formula  space group  case  experiment  method  remark  result
zircon VGdO4  -  biaxial ε_∥ = +1%, (001) plane  unstrained VGdO4 (I41/amd): volume = 13.63 Å³/atom (diffraction)  DFT-PBE  -  volume 14.3 Å³/atom
Ga3P2As  #156  -  -  DFT (LDA)  -  theoretical smallest direct gap 1.047 eV
Hg2Mg2OF6  #59  -  -  SevenNet-l3i5 (machine-learned potential)  -  energy of formation -2.29 eV/atom
Al2InYO6  #155  -  -  DFT-PBE  -  hole mass (harmonic mean over directions) 0.741 m_e
Ge3S5Te  -  two-dimensional crystal  -  MACE-MPA-0 (machine-learned potential)  -  energy of formation -0.13 eV/atom
Si3GeSn2  #44  under biaxial strain of +2% in the (001) plane, other dimensions fixed  -  DFT (r2SCAN)  doubtful  density of states within about 0.2 eV of the Fermi level 0.031 states/eV per atom
SnSi3C4  #156  -  -  DFT-PBEsol  -  lowest optical phonon at the zone centre (negative if imaginary) 111.1 cm⁻¹
AlBiO3  #160  biaxial ε_∥ = -2.4%, (0001) plane  -  revTPSS  -  energy relative to the unstrained cell 16.96 meV/atom; mean in-plane stress, positive in tension -10.46 GPa
Pb2CGe  R3m  -  -  DFT-PBE  -  elastic constant C33 88.38 GPa; elastic constant C44 19.60 GPa
NbRu3O8  Cmmm  -1.5% uniaxial strain along [100]  -  DFT-PBE  -  longest distance from Ru to its first shell of neighbours 2.043 Å; mean transverse strain 0.659 %
Ti2PtNiSi4  Pm  +1% biaxial strain in the (010) plane  -  PET-OMat-S (machine-learned potential)  -  volume 14.6 Å³/atom
AgSbS2  #160  -  -  DFT-PBEsol  -  bulk modulus 65 GPa
C14 Laves phase Fe2Ti  -  +3.6% uniaxial strain parallel to [0001]  unstrained Fe2Ti (C14, P63/mmc): a = 4.77, c = 7.75 Å  DFT-PBE  doubtful  lattice constant a 4.723 Å; lattice constant c 8.032 Å; density 6.830 g/cm³; mean distance to the nearest neighbour 2.498 Å; shortest distance from Fe to its first shell of neighbours 2.335 Å; longest distance from Fe to its first shell of neighbours 2.436 Å
KFeF3  P4/mmm  at 1.5 GPa  KFeF3 (Pm-3m) at ambient pressure: volume = 13.98 Å³/atom (diffraction)  DFT-PBEsol  -  volume 13.4 Å³/atom
NbLi2AsO6  #146  +3% uniaxial strain parallel to [0001]  -  HSE06@PBE  -  theoretical band gap 4.76 eV
21R-SiC  R3m  +3% uniaxial strain along [1-100]  SiC (6H, P63mc): hole mass = 1 m_e (p-type, Hall measurements)  DFT-PBEsol  -  hole mass (harmonic mean over directions) 0.558 m_e; energy relative to the unstrained cell 13.01 meV/atom; uniaxial stress, positive in tension 13.38 GPa